## Al4As3Ga2Sb3 (Pmm2, orthorhombic)
revTPSS results
remark: doubtful: it includes the strain energy of another functional's geometry
E_form: -0.20 eV/atom

## Pb2SSeTe2 (C2, monoclinic)
PBEsol results
V/N: 32.1 Å³/atom

## Be2SSe (I-42d, tetragonal), at 16 GPa
r2SCAN results
min. optical phonon freq. at Γ (imag. as negative): 165.6 cm^-1
average electronic part of the relative permittivity: 5.544
directionally averaged long-wavelength refractive index: 2.354
linear birefringence (e-ray index minus o-ray index): 0.000

## Ag5Cu3 (P4/mmm, tetragonal), uniaxially strained by +1.5% along [110], zero transverse strain
r2SCAN results
remark: without LO-TO splitting
highest optical phonon frequency at Γ: 224 cm^-1

## Sb2Se2Te (R3m, rhombohedral), under uniaxial strain of -1.2% in the [1-100] direction
rVV10 results
strain energy: 0.802 meV per atom
axial stress under uniaxial loading (tensile positive): -0.710 GPa

## Zn2Ge2P3Bi (C2)
PBEsol results
hole effective mass mh* harmonically averaged over directions: 0.245 mₑ
G_VRH: 39.45 GPa
Young's modulus E in the Hill approximation: 99.41 GPa
Poisson's ratio (Voigt–Reuss–Hill average): 0.260
polycrystalline longitudinal sound velocity: 4.729 km/s

## N2OTi2 (Cmc2_1, orthorhombic)
PBEsol results
G_VRH: 27.98 GPa
Young's modulus E in the Hill approximation: 76.96 GPa
Poisson's ratio (Voigt–Reuss–Hill average): 0.375
polycrystalline longitudinal sound velocity: 7.002 km/s
polycrystalline shear wave velocity: 3.129 km/s

## Al3AsP2 (Imm2, orthorhombic), at 3 GPa
HSE06 results
calculated band-gap energy: 2.10 eV

## AlPS4 (I-4, tetragonal), biaxially strained by +1% in the (001) plane
LDA results
V/N: 21.0 Å³/atom
measured: unstrained AlPS4 (P222): volume 23.99 Å³/atom (diffraction)

## CaPb4Se3S2 (Cm)
r2SCAN results
E_form: -1.01 eV/atom

## SrSiAsP (I212121)
r2SCAN+D3(BJ) results
hole effective mass mh* harmonically averaged over directions: 0.358 mₑ
highest zone-center phonon frequency of the computed cell: 485.4 cm^-1

## Ti4TaV3Mn2 (Amm2), +1% uniaxial strain along [100]
HSE06 results
density of electronic states g(E) within roughly 0.2 eV on either side of the Fermi level: 0.663 states/eV per atom
strain energy: 0.948 meV per atom
axial stress under uniaxial loading (tensile positive): 1.913 GPa

## YRu2RhB2 (Cmmm)
PBEsol results
min. optical phonon freq. at Γ (imag. as negative): 75.16 cm^-1
e-ph coupling constant: 0.596
electron mean free path at 300 K: 3.721 nm

## BeCd3Te4 (I-42m, tetragonal)
PET-OMAD-S (machine-learned potential) results
V/N: 30.7 Å³/atom

## BaCuSn (P4/nmm, tetragonal)
r2SCAN results
E_form: -0.43 eV/atom

## Ce2O2Se (P-3m1)
HSE06 results
remark: doubtful
calculated band-gap energy: 2.22 eV

## O5SiW (Amm2, orthorhombic)
HSE06 results
density of electronic states g(E) within roughly 0.2 eV on either side of the Fermi level: 0.081 states/eV per atom

## NbRu6Ta (P4/mmm, tetragonal)
HSE06 results
min. optical phonon freq. at Γ (imag. as negative): 107.1 cm^-1

## Ba2LaO6Ru (R-3, rhombohedral), under uniaxial strain of +2% in the [0001] direction
PBEsol results
remark: not the ground state
maximum spin magnetic moment on a single atom: 1.669 Bohr magnetons
strain energy: 1.752 meV per atom
axial stress under uniaxial loading (tensile positive): 1.720 GPa
measured: unstrained Ba2LaO6Ru (P-1): ordered moment 1.96 μB (powder, for Ru, neutron diffraction)

## Fr2CsCuF6 (Fm-3m)
HSE06 results
calculated band-gap energy: 4.02 eV

## NbAg3Au (Cm)
r2SCAN results
average distance from Au to its 12 nearest neighbors: 2.905 Å
average distance from Ag to its 12 nearest neighbors: 2.907 Å

## F6PdRb2 (P-3m1, trigonal)
SevenNet-l3i5 (machine-learned potential) results
V/N: 17.5 Å³/atom
measured: F6PdRb2 (Fm-3m): volume 17.48 Å³/atom (diffraction)

## Cu2CdSnSeTe3 (Cm), -3% uniaxial strain along [010]
HISS results
remark: doubtful
calculated Eg^dir: 1.072 eV

## InN (F-43m), -1.2% biaxial strain in the (001) plane
PBEsol results
min. optical phonon freq. at Γ (imag. as negative): 452.7 cm^-1
mean κ_lat (T = 300 K): 117.4 W m-1 K-1
lattice contribution to the thermal conductivity normal to the c axis at 300 K: 114.2 W m-1 K-1
c-axis component of the lattice thermal conductivity tensor at 300 K: 123.7 W m-1 K-1
orientation-averaged phonon thermal conductivity at 300 K for isotopically pure material: 118.8 W m-1 K-1
measured: unstrained InN (P63mc): thermal conductivity 120 W/(m K) (295 K); unstrained InN (wurtzite, P63mc): thermal conductivity 1 W/(cm K) (300 K)

## Al2O6W (P-31m, trigonal), under biaxial strain of -3.6% in the (0001) plane, other dimensions fixed
r2SCAN results
remark: without LO-TO splitting
highest optical phonon frequency at Γ: 962 cm^-1

## Mg3Pt2PdGa3 (P-62m)
PET-MAD-S 1.6 (machine-learned potential) results
E_form: -0.70 eV/atom

## AlAsCdSe (R3m, rhombohedral)
PBEsol on HSE06 bands + SOC results
electron mobility (directional average, 300 K): 1243 cm2/V·s
electron mobility (⊥ c, 300 K): 1198 cm2/V·s
μe along c at 300 K: 1335 cm2/V·s
Tr(μh)/3 at T = 300 K: 140.8 cm2/V·s
hole drift mobility μp (⊥ c, T = 300 K): 180.1 cm2/V·s
out-of-plane (c-axis) hole mobility at 300 K: 62.19 cm2/V·s

## BeCd4Se6Zn (Cm, monoclinic)
PBEsol results
me*: 0.09 mₑ

## SiZn3 (Cmmm, orthorhombic), keeping the Cu3Si lattice
r2SCAN results
remark: doubtful
mean magnitude of the group velocity on the Fermi surface: 14.04 10⁵ m/s

## post-perovskite MgGeO3 (Cmcm), +2% biaxial strain in the (010) plane
PBEsol results
static k value: 29.7
measured: unstrained MgGeO3 (Pbca): static permittivity 6.8 (polycrystal, microwave dielectric measurement)

## Ti2TaW5 (C2/m), +1.5% biaxial strain in the (001) plane
EAM (force field) results
remark: without LO-TO splitting
highest optical phonon frequency at Γ: 284 cm^-1

## Pd4SeTe7 (P3m1, trigonal)
PBEsol results
polycrystalline longitudinal sound velocity: 3.584 km/s
polycrystalline shear wave velocity: 1.826 km/s
θD from the mean sound velocity: 213.3 K